Calculated properties

formula & space group & case & functional & remark & result & measured \\
\hline
Si₄GeC₃ & P4̄3m, cubic & P replacing Ge, 1 in 4 & BLYP & doubtful: it includes the strain energy of another functional's geometry & energy of substitution -2.26 eV & - \\
ordered Zr₀.₅Ti₀.₅O₂ & P2₁, monoclinic & Nb replacing Ti, 1 in 4 & LAK & - & calculated largest energy gap near the Fermi level 2.830 eV; calculated E_gap (HOMO-LUMO) 0.000 eV & undoped Zr0.5Ti0.5O2 (alloy, Pbcn): band gap = 3.65 eV (diffuse reflectance at room temperature) \\
NbSiC₂ & Cm, monoclinic & - & DFT-PBE & - & mean interatomic distance between silicon and its 4 nearest neighbouring atoms 1.894 Å; mean interatomic distance between niobium and its 4 nearest neighbouring atoms 2.158 Å & - \\
HfZrTi₂O₈ & Pm, monoclinic & neutral Ti self-interstitial, 24-atom cell & DFT-PBE & doubtful: the moment doesn't fit the electron count, so bands are partly filled on this k-mesh & calculated largest energy gap near the Fermi level 2.773 eV; calculated E_gap (HOMO-LUMO) 0.000 eV & - \\
Bi4SSe5 & C2/m & sheet, 2 layers & PBE+D3(BJ) & - & VBM depth below vacuum 5.59 eV & - \\
Hg₂AsI & R3m, rhombohedral & - & DFT-PBEsol & - & cell length a 4.500 Å; length of lattice vector c 22.86 Å; ρ 7.491 g/cm^3; average nearest-neighbour interatomic distance 2.675 Å; closest atom–atom distance 2.532 Å & - \\
Al₂O₃ (0001) & P3₁21, trigonal & 11.0 Å film & HSE06@PBE & - & CBM depth below vacuum 3.06 eV & Al2O3 (phase not stated): electron affinity = 1.92 eV \\
Rb₂CaH₄ (001) & I4/mmm, tetragonal & 21.9 Å film & DFT-PBEsol & - & film thickness t from the outermost nuclear positions 19.18 Å; closest atom–atom distance 2.220 Å & - \\